DFT results

We ran GGA-PBEsol on Ir₃Mg₄ (R-3m) (remark: without LO-TO splitting) and found that its highest Γ-point phonon frequency is 343 cm^-1.

We ran r²SCAN+rVV10 on I₆Li₂Re (P-31m) (remark: not the ground state) and found that its single-crystal elastic constant C33 is 21.49 GPa, its single-crystal elastic constant C44 is 3.32 GPa, its maximum spin magnetic moment on a single atom is 2.310 Bohr magnetons and its Poisson's ratio ν_H in the Hill approximation is 0.268.

We ran HSE on LuCu2GeP (I4mm) (remark: doubtful: it includes the strain energy of another functional's geometry) and found that its formation enthalpy is -0.52 eV per atom.

When MgIn2 (I4/mmm) (+3% uniaxial strain along [110]) is calculated with GGA-PBEsol (remark: without LO-TO splitting), the highest Γ-point phonon frequency is 183 cm^-1.

When Cr₅Mn₃ (Im-3m) is calculated with PET-OMat-S (machine-learned potential), the formation enthalpy is 0.02 eV per atom.

We ran HISS on C₂Fe₂Y (I4/mmm) (same cell size and shape as LaFe₂C₂) and found that its electronic density of states near the Fermi level (within about 0.2 eV) is 0.232 states/eV per atom.

When germane (P2₁2₁2₁) is calculated with HSE, the lowest photon energy hν with α ≥ 10 μm⁻¹ is 7.637 eV, the R at 589 nm is 5.277 %, the n at 589 nm is 1.597, the 589 nm extinction coefficient is 0.000, the n at 193 nm is 1.940 and the 193 nm extinction coefficient is 0.000.

When BeCdMg₃SeTe₄ (Cm) is calculated with MACE-MPA-0 (machine-learned potential), the mean atomic volume is 30.9 Å3/atom.

We ran optB88-vdW on Ge₃Y (I4/mmm) (same cell size and shape as YSi₃) (remark: doubtful) and found that its electronic density of states near the Fermi level (within about 0.4 eV) is 0.400 states/eV per atom.

When Co₃CuMo₃ (R3m) (at 8 gigapascals) is calculated with r²SCAN, the net magnetization is 0.60 μB/atom.

When Hf5In2N3 (R-3m) is calculated with r²SCAN, the lattice parameter a is 3.203 Å, the lattice constant c is 52.59 Å, the density ρ is 12.41 g cm⁻³ and the average nearest-neighbor distance is 2.412 Å.

When Ca₂InLaS₄ (P2/m) (biaxial ε_∥ = -2.4%, (001) plane) is calculated with PET-OMat-S (machine-learned potential), the strain-induced change in total energy is 7.086 meV atom⁻¹ and the mean in-plane normal stress in the tension-positive convention is -1.867 GPa.

When SrO2 (C2/c) is calculated with GGA-PBEsol (remark: doubtful: the differences between the cells may be largely numerical noise or rounding), the CBM effective mass is 1.02 m0.

We ran optPBE-vdW on C₂CoLa (P4₁) (remark: doubtful: it includes the strain energy of another functional's geometry) and found that its formation enthalpy is -0.41 eV per atom.

When C₂InSnTi₄ (P-6m2) is calculated with r²SCAN+SOC, the mean atomic volume is 14.9 Å3/atom.

We ran GGA-PBEsol on Au₃BrCl₂Te₆ (P1) and found that its mean atomic volume is 28.3 Å3/atom.

When manganese(II) nitride (I4/mmm) (biaxial ε_∥ = +1%, (001) plane) is calculated with GGA-PBEsol (remark: not the ground state), the strain-induced change in total energy is 2.337 meV atom⁻¹ and the mean in-plane normal stress in the tension-positive convention is 4.196 GPa.

We ran DD-r²SCANH on BaPb₂Te₃ (P-3m1) (biaxial ε_∥ = -0.5%, (0001) plane) and found that its lowest photon energy hν with α ≥ 10 μm⁻¹ is 2.397 eV, its R at 589 nm is 38.91 %, its n at 589 nm is 4.315, its 589 nm extinction coefficient is 0.073, its n at 193 nm is 0.912 and its 193 nm extinction coefficient is 1.218.

We ran WC on In₂Ni₃Sn₃ (R-3m) and found that its formation enthalpy is 0.27 eV per atom.

When titanium dinitride (Pnnm) (same cell size and shape as RuN₂) is calculated with GGA-PBEsol, the electronic density of states near the Fermi level (within about 0.2 eV) is 0.160 states/eV per atom.

We ran r²SCAN on O₃RbSn₂Tl (R-3m) and found that its mean atomic volume is 22.6 Å3/atom.

When Bi₂GeS₄ (I-4m2) is calculated with PET-OMAD-S (machine-learned potential), the formation enthalpy is -0.27 eV per atom.

We ran GGA-PBEsol on CoMnMoTi (P4mm) and found that its mean atomic volume is 13.1 Å3/atom.

In the lab, Xe (Fm-3m) at ambient pressure shows a band gap of 9.28 eV (experimental value quoted from Haensel et al.). When xenon (P6₃/mmc) (at 1.5 gigapascals) is calculated with BEEF-vdW, the calculated energy gap is 6.49 eV.

When TaTi₂W₆ (C2/m) is calculated with HSE, the calculated energy gap is 0.00 eV.

We ran OFR2 on Mg3La3Pt2Ni (P-62m) (remark: doubtful: it includes the strain energy of another functional's geometry) and found that its formation enthalpy is -0.70 eV per atom.

When AlGaN₃Sc (P3m1) (applied [0001]–[11-20] shear of +1.8%) is calculated with LDA, the strain-induced change in total energy is 1.228 meV atom⁻¹ and the tangential stress is 2.314 GPa.

We ran GGA-PBEsol on GaPdY (P-62m) and found that its formation enthalpy is -0.91 eV per atom.

We ran HSE on NbS₆Sn₂ (R-3) and found that its electronic density of states near the Fermi level (within about 0.2 eV) is 0.211 states/eV per atom.

When Bi₃SbSe₂Te₄ (Pm) is calculated with BEEF-vdW, the formation enthalpy is -0.28 eV per atom.

When neptunium nitride (Fm-3m) is calculated with r²SCAN (remark: doubtful), the mean atomic volume is 15.3 Å3/atom.

We ran r²SCAN+rVV10 on ScGeSbSe4 (R3m) (+0.8% biaxial strain in the (0001) plane) and found that its mean atomic volume is 25.3 Å3/atom.